Computed values

Experimentally, GaP (F-43m) has a volume of 20.24 Å³/atom (diffraction). DFT-r2SCAN predicts that hexagonal gallium(III) phosphide has an average volume per atom of 21 Å3/atom.

SevenNet-l3i5 (machine-learned potential) predicts that tetragonal TiVO4 (space group P-421m, no. 113) has an average volume per atom of 10 Å3/atom.

PW91 predicts that zinc-blende Si0.5Ge0.5 (at 4 GPa) has a calculated lowest direct band-gap energy E_dir of 1.716 eV.

SCAN predicts that GeSi3O8 (space group C2/m) has a calculated lowest direct band-gap energy E_dir of 4.599 eV.

DFT (LDA) gives trigonal NiMoAl10 (space group P312, no. 149) (-1.5% biaxial strain in the (0001) plane) a calculated bandgap of 0.0 eV.

DFT (LDA) predicts that rhombohedral Cd2AsBr (space group R-3m, no. 166) has a formation enthalpy of -0.4 eV atom⁻¹.

DFT-PBE predicts that tetragonal CaSrGe2O6 (space group P4/mmm, no. 123) has a formation enthalpy of -2.1 eV atom⁻¹.

PET-OMat-S (machine-learned potential) gives orthorhombic Nb2VN3 (space group Immm, no. 71) an average volume per atom of 10 Å3/atom.

LDA (VWN) gives tetragonal HfTa2C3 (space group I4/mmm, no. 139) (+1.6% uniaxial strain along [100]) an average DOS within approximately ±0.2 eV of the Fermi level of 0.292 states/eV per atom.

DFT-PBE predicts that cubic Li2AgBi (space group Fm-3m, no. 225) has a formation enthalpy of -0.4 eV atom⁻¹.

DFT-PBEsol gives cubic AuBe (space group Pm-3m, no. 221) a compression modulus of 167 GPa.

DFT-r2SCAN predicts that tetragonal GaAl2NP2 (space group I-4m2, no. 119) (remark: doubtful: it includes the strain energy of another functional's geometry) has a formation enthalpy of -0.7 eV atom⁻¹.